Simulation summary

DFT-PBE predicts that L10 FeNi in P4/mmm, no. 123 has a density of 8.426 g/cc, a nearest-neighbor distance averaged over all atoms of 2.510 Å, an a-axis lattice constant of 2.510 Å, a lattice parameter c of 3.583 Å and an average of the 12 shortest interatomic distances from the Ni site of 2.518 Å. Measurements on it find a = 2.533, c = 3.582 Å (tetrataenite, X-ray diffraction). Measurements on FeNi (tetrataenite, P4/mmm) find a density of 8.28 g/cm³.

DFT-PBE predicts that ilmenite potassium metaantimonate has a density of 4.307 g/cc, a nearest-neighbor distance averaged over all atoms of 2.146 Å, an a-axis lattice constant of 5.476 Å, a lattice parameter c of 18.60 Å and an average of the 3 shortest interatomic distances from the K site of 2.616 Å. Measurements on it find a = 5.361, c = 18.211 Å (diffraction).